Simulation summary

MACE-MPA-0 (machine-learned potential) gives NiAg6Al (P4/mmm) a cell volume per atom of 17 Å³/atom.

r2SCAN meta-GGA predicts that Sr$_2$RuFeO$_6$ (C2/m) has a cell volume per atom of 12 Å³/atom.

EAM (force field) predicts that CuAg7 (Fm-3m) (-1% biaxial strain in the (100) plane) has a cell volume per atom of 16 Å³/atom.

WC predicts that HgPbSe (P4/nmm) has a cell volume per atom of 27 Å³/atom.

r2SCAN+SOC gives Ru2Pd3Pt3 (C222) a cell volume per atom of 15 Å³/atom.

r2SCAN meta-GGA predicts that NiAgCu$_6$ (P2/m) (pressure: 7.5 GPa) has a cell volume per atom of 12 Å³/atom.

r2SCAN+D3(BJ) predicts that ZrAs$_2$O$_6$F$_2$ (P-3m1) (under uniaxial strain of +2.4% in the [0001] direction) (remark: doubtful: it relaxed to a cell whose proportions differ from the given one's by over 8%) has a cell volume per atom of 15 Å³/atom.

PET-MAD-S 1.6+D3(BJ) (machine-learned potential) gives Li$_2$HPS$_4$ (P1) (under uniaxial strain of -3% in the [100] direction) a cell volume per atom of 18 Å³/atom.

DFT-LDA predicts that titanium (Fm-3m) has a cell volume per atom of 16 Å³/atom. As measured, Ti (P63/mmc) has a volume of 17.64 Å³/atom (diffraction).

DFT (PBEsol) predicts that Y2SiWO8 (I-4) has a cell volume per atom of 11 Å³/atom.

r2SCAN+D3(BJ) predicts that TaCoTe$_2$ (P2$_1$/c) (pressure: 6 GPa) has a cell volume per atom of 20 Å³/atom. Experiment gives TaCoTe2 (P21/c) at ambient pressure a volume of 22.21 Å³/atom (298 K, diffraction).

AM05 predicts that chalcopyrite silver aluminum disulfide (-2% equibiaxial strain in (100)) has a cell volume per atom of 21 Å³/atom. In the lab, unstrained AgAlS2 (I-42d) shows a volume of 20.80 Å³/atom (diffraction).

DFT (PBEsol) predicts that ilmenite cadmium metatitanate (pressure: 2 GPa) has a cell volume per atom of 12 Å³/atom. In experiments on CdTiO3 (R-3) at ambient pressure, the volume is 11.85 Å³/atom (diffraction).

DFT (PBEsol) predicts that ScGe2 (Cmcm) has a cell volume per atom of 18 Å³/atom.

HSE06 hybrid DFT gives Cu$_2$HgSiS$_4$ (I-42m) a cell volume per atom of 20 Å³/atom.

DFT (PBEsol) gives IrPtNi$_3$Al$_5$ (P4mm) (-1.2% equibiaxial strain in (001)) a cell volume per atom of 13 Å³/atom.